InI in Cmcm, on the r2SCAN+rVV10 structure; G₀W₀@r2SCAN; computed direct band gap 2.07 eV
hcp dysprosium in P63/mmc; revPBE (remark: 4f moments left out); total magnetic moment per atom 0.00 μB/atom; vs measured: saturation moment per atom = 10.2 μB (0 K)
Sr(NO3)2 in Pa-3; BLYP; elastic constant C33 32.4 GPa; elastic constant C44 10.5 GPa; elastic constant C66 10.5 GPa; vs measured: C44 = 14.6 GPa (single crystal, 293 K, ultrasonic)
Ca3Cr2Si3O12 in Ia-3d; optB86b-vdW; Cr spin moment 2.39 μB
C15 Fe2Gd; hybrid DFT (HSE06); E_f 0.09 eV per atom; vs measured: formation enthalpy = -35 kJ/mol (at 298 K, by solution calorimetry)
GaTb4SbS9 in Aea2, r2SCAN-optimized structure; hybrid DFT (HSE06) (remark: 4f levels left out); computed direct band gap 3.16 eV; vs measured: band gap = 2.44 eV (orthorhombic)
CdTmCsTe3 in Cmcm; r2SCAN+rVV10, corrected for spin-orbit coupling (remark: 4f levels left out); computed direct band gap 1.64 eV; vs measured: band gap = 2.01 eV (orthorhombic)
Mo3Sb7 (trimolybdenum heptaantimonide) in Im-3m; vdW-DF-cx; total magnetic moment per atom 0.00 μB/atom